formula; space group; system; lab value; functional; remark; result
orthorhombic HoCoO₃; Pnma; -; a = 5.416, b = 7.375, c = 5.144 Å (diffraction, on the paper's own axes); r²SCAN+D4; -; "a 5.402 Å; b-axis lattice constant 7.305 Å; c lattice constant 5.079 Å"
monoclinic AlBr₃; P2₁/c; -; -; r²SCAN0; -; theoretical Eg (direct) 6.47 eV
orthorhombic NaNO₂; Imm2; -; highest zone-centre phonon 1327 cm⁻¹ (powder, Raman); GGA-PBEsol; without LO-TO splitting; highest phonon wavenumber at q = 0 (without LO–TO splitting) 1341 cm⁻¹
rutile NiF₂; P4₂/mnm; -; C33 220.8 GPa (300 K, ultrasonic pulse superposition), C44 46.5 GPa (300 K, ultrasonic pulse superposition), C66 99.4 GPa (300 K, ultrasonic pulse superposition); revPBE+D3; D3 may have made this false; "c33 192 GPa; c44 39.3 GPa; c66 89.2 GPa"
half-Heusler GdPdBi; -; -; -; optB86b-vdW; -; atomic volume 25.2 Å³ per atom
monoclinic KInSe₂; C2/c; -; -; r²SCANh; -; "a 11.523 Å; b-axis lattice constant 11.524 Å; c lattice constant 15.662 Å; ∠(a, c) 99.72 degrees"
pyrochlore La2Hf2O7; Fd-3m; -; -; optB88-vdW; -; atomic volume 14.3 Å³ per atom
berthierite (FeSb2S4); Pnma; -; formation enthalpy -256.2 kJ/mol (298.15 K, critical compilation of equilibrium and calorimetric data); GGA-PBEsol; -; ΔHf -0.31 eV/atom
monoclinic BaGa₂Si₂O₈; C2/c; -; -; revPBE+D3; of the electrons alone, at long wavelengths; "optical index n 1.69; birefringence Δn 0.0187"
MnWO4; P2/c; -; formation enthalpy -1305 kJ/mol (powder, 298.15 K); HSE; -; ΔHf -2.16 eV/atom
GaSb; -; -; band gap 0.67 eV (zincblende, 300 K); r²SCAN+D3; -; theoretical E_gap 0.53 eV
orthorhombic CeRhAs; Pnma; -; -; OFR2; -; Ce spin magnetic moment ms 0.00 μ_B
Ni3B; Pnma; -; volume 9.48 Å³/atom (293 K, diffraction); HSE06+D3; -; atomic volume 8.8 Å³ per atom
tetragonal GdAg₂; I4/mmm; -; -; r²SCAN; -; ΔHf -0.24 eV/atom
rock-salt SmTe; Fm3̄m; 4f electrons in the valence; bulk modulus 40 GPa; PBE0; -; B0 34 GPa
CoCO3; R-3c; -; -; DFT-LDA; -; Co spin magnetic moment ms 2.13 μ_B
R-phase BiFeO₃; -; -; -; r²SCAN+rVV10, corrected for spin-orbit coupling; -; ΔHf -1.45 eV/atom
orthorhombic Cs₂CdGe₃S₈; P2₁2₁2₁; -; band gap 3.38 eV (orthorhombic); HSE06+D3; -; theoretical Eg (direct) 3.42 eV
orthorhombic PbVO₂(SeO₃)F; Pbca; -; -; PBE+D3; -; ΔHf -1.72 eV/atom
orthorhombic NaBF₄; -; -; a = 6.842, b = 6.272, c = 6.795 Å (293 K, synchrotron powder XRD, on the paper's own axes); GGA-PBEsol; -; "a 6.864 Å; b-axis lattice constant 6.193 Å; c lattice constant 6.870 Å"
mullite-type Bi₂Ga₄O₉; -; -; bulk modulus 102 GPa (synchrotron powder XRD in diamond anvil cell); SCAN; -; B0 103 GPa
hexagonal Os; P6₃/mmc; -; bulk modulus 405.2 GPa (300 K); vdW-DF-cx; -; B0 430 GPa
monoclinic NaSmP₂S₆; P2₁/c; on the r2SCAN structure; -; G0W0@PBE; 4f levels left out; theoretical Eg (direct) 4.32 eV
alpha-NiS; P63/mmc; -; bulk modulus 156 GPa (NiAs type, diamond-anvil powder XRD); vdW-DF3-opt2; -; B0 145 GPa
cubic KTaO₃; Pm3̄m; -; bulk modulus 230 GPa; r²SCAN+D3; -; B0 213 GPa
euclase (BeAlSiO₄(OH)); -; -; -; AM05; -; "polycrystalline shear modulus G 92.2 GPa; Young's modulus of a randomly oriented polycrystal 228 GPa; isotropic Poisson ratio ν 0.239; c11 268 GPa; c12 81.2 GPa; c13 96.8 GPa"
LiInS2; Pna21; on the r2SCAN structure; band gap 3.57 eV (orthorhombic); DD-RSH-CAM with spin-orbit coupling; -; theoretical E_gap 4.09 eV
rhombohedral KBiSe₂; R3̄m; -; volume 30.22 Å³/atom (298 K, diffraction); rev-vdW-DF2; -; atomic volume 30.2 Å³ per atom
rock-salt EuSe; Fm-3m; -; ordered moment 6.96 μB (NaCl type, for Eu, extrapolated to 0 K); RPBE; -; Eu spin magnetic moment ms 6.83 μ_B
MgZn2-type HfAl₂; -; -; a = 5.23, c = 8.651 Å (Zn2Mg type); revPBE+D3; -; "a 5.181 Å; c lattice constant 8.563 Å"
zinc-blende InSb; F-43m; -; zone-centre TO phonon 22.9 meV (zinc blende, single crystal, 300 K); HSE06+D3; -; zone-center TO phonon frequency 188 cm⁻¹
Heusler Fe₂VSn; -; -; volume 13.23 Å³/atom (diffraction); GGA-PBEsol; -; atomic volume 13.0 Å³ per atom